Computed values

crystal  space group  case  functional  remark  computed Eg [eV]  expt.
C22H12N2O2S  No. 2  -  HSE06+D3(BJ)  -  1.55  -
Ba2AuAg3Ge4  No. 115  at 1.5 gigapascals  PBEsol  -  0.00  -
Mo2N  P42/mnm  -  PBEsol  -  0.00  Mo2N (phase not stated): band gap 0 eV (a metal, no gap)
CaGeCl4  No. 12  constrained to the CaSnCl4 lattice  r2SCAN-L  -  3.02  -
CdMg7S6Se2  P3m1  -  LMBJ  -  3.73  -
C10H6O2  No. 2  -  DD-r2SCANH  -  4.98  -
AuIn2  No. 225  +3% biaxial strain parallel to (110), zero out-of-plane strain  HSE06  -  0.00  unstrained AuIn2 (Fm-3m): band gap 0 eV (a metal, no gap)
ordered Mg0.2Zn0.8O  No. 71  biaxial ε∥ = +1%, (001) plane  PBEsol  -  1.19  Mg0.2Zn0.8O (alloy, wurtzite, P63mc): optical gap 3.75 eV (film, 300 K, nominal composition, Mg fraction 0.1725 by EDX, Tauc plot of absorption)
BaPtN  No. 131  -  AM05  -  0.00  -
HfRuGe  Pnma  -0.5% biaxial strain in the (100) plane  HSE06  -  0.00  -
Ni2GaSnAl  P2/m  -  LDA  -  0.00  -
Mg4Nb2O9  No. 176  -  r2SCANh  -  5.44  -
MnFe5Ni2  No. 131  -  PBEsol+DMFT  -  0.00  -
CoCuAl3  No. 107  constrained to the RuCuAl3 lattice  PBEsol  -  0.00  -
Co2Pt2PdNi  P4mm  -  PBEsol+SOC  -  0.00  -
Mg4ZnS5  R3m  +1.5% uniaxial strain along [11-20], other dimensions held  GW (G₀W₀@r2SCAN)  -  4.36  -
CaCl2  No. 62  -  HSE06  -  7.06  CaCl2 (Pnnm): band gap 10.5 eV (single crystal, XPS and quantum yield)
Al4InP2Sb3  No. 44  uniaxially strained by +0.75% along [001]  revPBE0  -  2.16  -
In7GaSb5As3  No. 156  at 8 gigapascals  HSE06  -  0.00  -
ZnTa2O6  No. 5  +2.4% biaxial strain parallel to (001), zero out-of-plane strain  LAK  -  4.33  unstrained ZnTa2O6 (Pbcn): band gap 4.36 eV
La4NiO8  Cmmm  -  LAK  -  1.12  -
CoSeCl  No. 12  -  DD-RSH-CAM  -  2.48  -
Mg3Y4Fe2  No. 10  -  MS-B86bl  -  0.00  -
Ta7Mo  No. 123  biaxial ε∥ = -1%, (001) plane  PBEsol+DMFT  -  0.00  -
HfFe2In  No. 123  constrained to the TiFe2In lattice  r²SCAN  doubtful: it relaxed to a cell whose proportions differ from the given one's by over 8%  0.00  -
CrMoAs2  Pmc21  -  HSE12s  -  0.00  -
WRuCo  No. 194  -  r2SCAN-L  -  0.00  -
RaCd2P2  No. 164  -  SCAN0  -  2.02  -
SbAsSe4  No. 2  -  PBE0  -  2.19  -
C10H8Br2F2Sb2Pd  No. 2  -  BEEF-vdW  -  0.00  -
Pt2Al3  P-3m1  -  LAK  -  0.00  -
Cd3Hg2ZnTe6  No. 156  -  HSE06  -  0.75  -